Simulation summary

body-centered cubic potassium by GGA-PBEsol (remark: doubtful) -> unit-cell edge length a 5.210 Å, avg. NN distance rNN 4.512 Å, shortest K nearest-neighbour distance 4.512 Å, first-shell K bond distance (max.) 4.512 Å [measured: a = 5.333 Å (bcc, 293 K)]
wurtzite magnesium selenide (P6_3mc), under biaxial strain of -2% in the (0001) plane by GGA-PBEsol -> unit-cell edge length a 4.135 Å, unit-cell parameter c 6.917 Å, density 3.349 g/cm³, avg. NN distance rNN 2.548 Å, shortest Se nearest-neighbour distance 2.548 Å, first-shell Se bond distance (max.) 2.568 Å [measured: unstrained MgSe (hexagonal, P63mc): a = 4.145, c = 6.723 Å; unstrained MgSe (rock salt, Fm-3m): density 4.2 g/cm³]
Mo1 N4 Nb3 (P-6m2) by GGA-PBEsol -> unit-cell edge length a 2.945 Å, unit-cell parameter c 10.95 Å, density 8.693 g/cm³, avg. NN distance rNN 2.175 Å
rock-salt lead selenide (Fm-3m) by GGA-PBEsol -> unit-cell edge length a 6.106 Å, density 8.351 g/cm³, avg. NN distance rNN 3.053 Å, average distance between Pb and its 6 nearest neighbours 3.053 Å [measured: a = 6.127 Å (NaCl type, 300 K), density 8.1 g/cm³ (clausthalite, 288 K)]
hcp lanthanum, at a pressure of 4 GPa by r²SCAN -> unit-cell edge length a 3.611 Å, unit-cell parameter c 5.794 Å, density 7.051 g/cm³, avg. NN distance rNN 3.569 Å, shortest La nearest-neighbour distance 3.569 Å, first-shell La bond distance (max.) 3.611 Å [measured: La (α-La type, P63/mmc) at ambient pressure: density 6.15 g/cm³ (298 K)]
C1 Ge2 Si1 (P-4m2), -1% uniaxial deformation along [001] by r²SCAN -> unit-cell edge length a 3.579 Å, unit-cell parameter c 5.095 Å, density 4.715 g/cm³, avg. NN distance rNN 2.146 Å, shortest Si nearest-neighbour distance 2.315 Å, first-shell Si bond distance (max.) 2.315 Å
Al1 As2 B1 (P-4m2), at a pressure of 6 GPa by GGA-PBEsol -> unit-cell edge length a 3.574 Å, unit-cell parameter c 5.343 Å, density 4.567 g/cm³, avg. NN distance rNN 2.174 Å, shortest As nearest-neighbour distance 2.110 Å, first-shell As bond distance (max.) 2.364 Å
wurtzite gallium nitride by GGA-PBEsol -> unit-cell edge length a 3.183 Å, unit-cell parameter c 5.186 Å, density 6.113 g/cm³, avg. NN distance rNN 1.946 Å, shortest Ga nearest-neighbour distance 1.946 Å, first-shell Ga bond distance (max.) 1.953 Å [measured: a = 3.189, c = 5.186 Å (wurtzite, single crystal, 5e+19 carriers per cm³, 298 K, platelets grown at high pressure, high free-electron concentration, X-ray diffraction), density 6.1 g/cm³ (wurtzite, 300 K)]
wurtzite CdSe (P63mc), at 0.5 GPa by GGA-PBEsol -> unit-cell edge length a 4.294 Å, unit-cell parameter c 7.010 Å, density 5.677 g/cm³, avg. NN distance rNN 2.628 Å, shortest Cd nearest-neighbour distance 2.628 Å, first-shell Cd bond distance (max.) 2.633 Å [measured: CdSe (hexagonal, P63mc) at ambient pressure: density 5684 kg/m³ (single crystal, 298 K); CdSe (wurtzite, P63mc) at ambient pressure: a = 4.3, c = 7.01 Å (300 K)]
rock-salt LaTe (Fm-3m) by GGA-PBEsol -> unit-cell edge length a 6.391 Å, density 6.782 g/cm³, avg. NN distance rNN 3.195 Å, shortest Te nearest-neighbour distance 3.195 Å, first-shell Te bond distance (max.) 3.195 Å [measured: a = 6.429 Å (NaCl type), density 6.68 g/cm³ (cubic, theoretical density)]
Hf1 Pt1 Si1 (F-43m) by GGA-PBEsol -> unit-cell edge length a 6.049 Å, density 12.05 g/cm³, avg. NN distance rNN 2.619 Å
matlockite (PbFCl) (P4/nmm) by r²SCAN -> unit-cell edge length a 4.107 Å, unit-cell parameter c 7.248 Å, density 7.108 g/cm³, avg. NN distance rNN 2.719 Å [measured: a = 4.09, c = 7.21 Å (matlockite), density 7.05 g/cm³ (matlockite)]
PtCoO2 (R-3m) by r²SCAN -> unit-cell edge length a 2.824 Å, unit-cell parameter c 17.84 Å, density 11.56 g/cm³, avg. NN distance rNN 1.924 Å [measured: a = 2.823, c = 17.808 Å (delafossite, hexagonal setting, powder XRD)]
A15 Ti3Ir (Pm-3n) by GGA-PBEsol -> unit-cell edge length a 4.954 Å, density 9.174 g/cm³, avg. NN distance rNN 2.550 Å [measured: a = 5.012 Å (experimental value quoted from ICSD 641115)]
B2 MgLa (Pm-3m) by GGA-PBEsol -> unit-cell edge length a 3.906 Å, density 4.547 g/cm³, avg. NN distance rNN 3.383 Å [measured: a = 3.98 Å (B2)]
lithium hexafluoroarsenate (R-3) by r²SCAN (remark: doubtful: two programs disagree under PBEsol) -> unit-cell edge length a 4.887 Å [measured: a = 5.016, c = 13.028 Å (powder XRD)]
Ca2N (R-3m) by r²SCAN -> unit-cell edge length a 3.590 Å, unit-cell parameter c 19.31 Å, density 2.176 g/cm³, avg. NN distance rNN 2.418 Å [measured: a = 3.638 Å (anti-CdCl2 type)]
ScInN2 (R-3m) by GGA-PBEsol -> unit-cell edge length a 3.246 Å, unit-cell parameter c 15.54 Å, density 6.597 g/cm³, avg. NN distance rNN 2.260 Å
γ-zirconium monohydride (P4_2/mmc) by GGA-PBEsol -> unit-cell edge length a 3.196 Å, unit-cell parameter c 4.976 Å, density 6.024 g/cm³, avg. NN distance rNN 2.025 Å, shortest Zr nearest-neighbour distance 2.025 Å, first-shell Zr bond distance (max.) 2.025 Å [measured: a = 3.243, c = 4.948 Å (diffraction)]
ordered Sc0.5Al0.5N (P4/mmm) by GGA-PBEsol -> unit-cell edge length a 3.034 Å, unit-cell parameter c 4.311 Å, density 4.183 g/cm³, avg. NN distance rNN 2.145 Å, shortest Sc nearest-neighbour distance 2.145 Å, first-shell Sc bond distance (max.) 2.155 Å
Hf2 N4 Nb1 Ti1 (I-4m2) by GGA-PBEsol -> unit-cell edge length a 4.413 Å, unit-cell parameter c 8.806 Å, density 10.73 g/cm³, avg. NN distance rNN 2.185 Å
wurtzite beryllium oxide, at a pressure of 3 GPa by GGA-PBEsol -> unit-cell edge length a 2.684 Å, unit-cell parameter c 4.358 Å, density 3.055 g/cm³, avg. NN distance rNN 1.639 Å, shortest O nearest-neighbour distance 1.639 Å, first-shell O bond distance (max.) 1.646 Å [measured: BeO (P63mc) at ambient pressure: density 2.9 g/cm³ (ceramic, 99.5% BeO); BeO (wurtzite, P63mc) at ambient pressure: a = 2.694, c = 4.392 Å]
moissanite-6H (silicon carbide), under biaxial strain of +2.4% in the (11-20) plane by GGA-PBEsol -> unit-cell edge length a 3.131 Å, unit-cell parameter c 15.48 Å, density 3.089 g/cm³, avg. NN distance rNN 1.901 Å, shortest Si nearest-neighbour distance 1.901 Å, first-shell Si bond distance (max.) 1.934 Å [measured: unstrained SiC (6H, P63mc): density 3.22 g/cm³ (ceramic, hot pressed, 92% 6H with minor other polytypes, minimal porosity); unstrained SiC (α, 6H, P63mc): a = 3.073, c = 15.07 Å]
niobium diarsenide (C2/m) by GGA-PBEsol -> unit-cell edge length a 9.337 Å, length of lattice vector b 3.362 Å, unit-cell parameter c 7.773 Å, density 7.584 g/cm³, avg. NN distance rNN 2.598 Å, ∠(a, c) of the conventional cell 119.4 ° [measured: a = 9.354, b = 3.381, c = 7.799 Å (on the paper's own axes), density 7.41 g/cm³ (monoclinic)]